MoSeTe (P6₃mc), 2D form, 2-layer stack | LDA | calculated Eg^dir: 0.766 eV
chalcopyrite AgAlS₂, (110) surface plane, 9.9 Å thick | r2SCAN | calculated Eg^dir: 2.554 eV; vs experimental value: bulk AgAlS2 (I-42d): band gap 3.13 eV (single crystal, room-temperature gap)
SnGeSTe (R3m), (112̄0) surface plane, 4.2 Å thick | PBEsol | calculated Eg^dir: 1.287 eV
MoTe₄Br (P1̄) | HSE06@PBE | calculated Eg^dir: 1.213 eV
Cd2SSe (Pmn21), (100) surface, 8.3 Å film | HSE06@PBE | calculated Eg^dir: 2.632 eV
ZrTiO₄ (I4̄m2) | PBE | calculated Eg^dir: 2.445 eV; vs experimental value: ZrTiO4 (alloy, Pbcn): band gap 3.65 eV (diffuse reflectance at room temperature)
CsRbPtCl₆ (F4̄3m), (110) surface plane, 3.7 Å thick | HSE06@PBE | calculated Eg^dir: 3.717 eV
rock-salt PbTe | HSE06@PBE | calculated Eg^dir: 1.135 eV; vs experimental value: smallest direct gap 0.32 eV (rocksalt, 300 K, direct)
layered hexagonal AlN (P63/mmc), (10-10) surface, 8.6 Å film | PBE+D3(BJ) | calculated Eg^dir: 1.768 eV; vs experimental value: AlN (F-43m): smallest direct gap 5.93 eV (film, spectroscopic ellipsometry)
Ag3PS4 (Pmn21) | HSE06@PBE | calculated Eg^dir: 2.244 eV; vs experimental value: optical gap 2.43 eV (at room temperature, by diffuse reflectance)
In₃GaN₄ (Cm), (010) surface plane, 3.4 Å thick | PBEsol+D3(BJ) | calculated Eg^dir: 1.649 eV
HfSeS (P3m1) | HSE06@PBE | calculated Eg^dir: 2.498 eV
InY₂AlN₄ (P3m1), (112̄0) surface plane, 3.6 Å thick | HSE06@PBE | calculated Eg^dir: 2.408 eV
AlBN₂, (112̄0)-oriented slab, thickness ≈ 7 Å, indices referred to the ordered cell | PBE0@PBE | calculated Eg^dir: 4.404 eV
wurtzite HgS (P6₃mc) | HSE06 | calculated Eg^dir: 0.287 eV; vs experimental value: HgS (P3221): band gap 2.0 eV
GaAlBi2 (P3m1), (11-20) surface, 6.7 Å film | PBE+D3 (remark: doubtful: the gap is so narrow that the bands may be crossed or inverted) | calculated Eg^dir: 0.571 eV